Computed values

formula	space group	case	functional	remark	theoretical band gap [eV]	measured
CdMg2S4Zn	Cm	ordered, space group Cm	r2SCAN0	-	4.23	-
P2SiZn	Aem2	at the lattice parameters of ZnGeP2	DFT (r2SCAN)	-	0.52	P2SiZn (chalcopyrite, I-42d): band gap 2.1 eV (earlier experiments on single crystals)
Cu2In3Ti3	P-62m	under biaxial strain of +0.8% in the (0001) plane	DFT (PBEsol)	-	0.00	-
InLa2Ni2	P4/mbm	-	optB88-vdW	-	0.00	band gap 0 eV (a metal, no gap)
C14H16Cu2N8S4	P-1	at 2 GPa	HSE06+D3(BJ)	doubtful: the cell isn't fully relaxed	2.10	-
Cr3O8Zn3	R-3m	moments aligned in the same direction	hybrid DFT (HSE06)	-	0.00	-
Ta5W4Mo	P4/mmm	-3% uniaxial strain along [110]	hybrid DFT (HSE06)	-	0.00	-
SnGe4Pb7	P3m1	-	DFT (r2SCAN)	-	0.00	-
C6H6N2O5	P21/c	P = 4 GPa	DD-r2SCANH	-	5.66	-
FePt5	C2/m	+2% biaxial strain parallel to (100), zero out-of-plane strain	DFT (PBEsol)	-	0.00	-
SnTe2	Pa-3	-	r2SCAN+SOC	-	0.00	-
Ga4SSe3	P63mc	+2.4% [1-100] uniaxial strain, lateral dimensions fixed	HSE06+D3(BJ)	-	1.74	-
KMnBiCl6	P312	no spin	WC	-	0.00	-
GaAl3P4	Pmm2	+1.5% biaxial strain in the (100) plane	DD-RSH-CAM	-	2.23	-
Si2CN4	Aea2	-4.5% biaxial strain in the (010) plane	hybrid DFT (HSE06)	-	5.72	-
Al2Cu4GaInS8	Amm2	+2% [100] uniaxial strain, lateral dimensions fixed	PBEsol+D3	-	0.72	-
TiSOCl6	P-1	-3% biaxial strain in the (001) plane, other dimensions held	r2SCAN+D3(BJ)	-	2.63	-
Ni3PdPt4	I4/mmm	-	hybrid DFT (HSE06)	-	0.00	-
CS14	R-3m	under biaxial strain of +3% in the (0001) plane	M06-2X	-	5.95	-
GeSb2Te4	R3m	+2.4% uniaxial strain along [11-20]	mTASK	-	0.20	-
HfIr2Y	P4/mmm	-	revTPSS	-	0.00	-
Cd5S4Se	I4/m	+2% uniaxial strain along [001]	hybrid DFT (HSE06)	-	0.92	-
MgZn5STe3Se2	Pm	-	GLLB-SC	-	1.92	-
CaH2	Fm-3m	+1% biaxial strain parallel to (001), zero out-of-plane strain	hybrid DFT (HSE06)	-	1.14	-
rutile O2V	-	-	HSEsol	-	0.00	O2V (monoclinic M1, P21/c): band gap 0.6 eV
C2SbSnZr4	P-6m2	P = 6 GPa	hybrid DFT (HSE06)	-	0.00	-
CdCu2Sc3	P4/mmm	-	hybrid DFT (HSE06)	-	0.00	-
CoRh5	P2/m	moments aligned in the same direction	MS-B86bl	-	0.00	-
delafossite AgInO2	-	-	HSE12s	-	1.85	band gap 1.92 eV (α, delafossite)
AsBBaS4	C2/m	-	hybrid DFT (HSE06)	-	3.23	-
MgPb4Se4Te	I4mm	-	hybrid DFT (HSE06)	-	0.88	-
AsCa3Cd2P3	Cm	-	DFT (r2SCAN)	-	0.00	-